barium magnesium titanium nitride (BaMg₃TiN₄) (space group Cm, monoclinic) | AFQMC on the volume (with the RPA's size correction) | bulk modulus K calculated with AFQMC 111.3 GPa | volume from auxiliary-field quantum Monte Carlo 13.99 Å³ per atom | relative AFQMC correction to the equilibrium volume 0.4 %
Mg₃SbN (space group Pm3̄m, cubic) | AFQMC on the volume (with the RPA's size correction) | bulk modulus K calculated with AFQMC 85.4 GPa | volume from auxiliary-field quantum Monte Carlo 16.36 Å³ per atom | relative AFQMC correction to the equilibrium volume -0.2 %
layered LiRhO2 (space group R-3m) | AFQMC on the volume (with the RPA's size correction and r2SCAN's curve) | bulk modulus K calculated with AFQMC 110.9 GPa | volume from auxiliary-field quantum Monte Carlo 9.40 Å³ per atom
Al2GeS (space group I-42d) | AFQMC on the volume (with the RPA's size correction) | bulk modulus K calculated with AFQMC 71.6 GPa | volume from auxiliary-field quantum Monte Carlo 21.83 Å³ per atom | relative AFQMC correction to the equilibrium volume -0.3 %
GaGeO₃ (space group P3̄1m, trigonal) | AFQMC on the volume (with the RPA's size correction and r2SCAN's curve) | bulk modulus K calculated with AFQMC 137.8 GPa | volume from auxiliary-field quantum Monte Carlo 12.42 Å³ per atom
magnesium aluminum telluride (MgAl₂Te₄) (space group I4̄, tetragonal) | AFQMC on the volume (with the RPA's size correction) | bulk modulus K calculated with AFQMC 32.3 GPa | volume from auxiliary-field quantum Monte Carlo 32.21 Å³ per atom | relative AFQMC correction to the equilibrium volume -2.2 %
strontium calcium silicide (SrCaSi) (space group Pnma, orthorhombic) | AFQMC on the volume (with the RPA's size correction) | bulk modulus K calculated with AFQMC 33.7 GPa | volume from auxiliary-field quantum Monte Carlo 30.24 Å³ per atom | relative AFQMC correction to the equilibrium volume -0.2 % [observed: volume = 30.63 Å³/atom (diffraction)]
cesium sodium cadmium sulfide (CsNaCdS₂) (space group I4̄m2, tetragonal) | AFQMC on the volume (with the RPA's size correction) | bulk modulus K calculated with AFQMC 21.9 GPa | volume from auxiliary-field quantum Monte Carlo 27.29 Å³ per atom | relative AFQMC correction to the equilibrium volume -2.9 %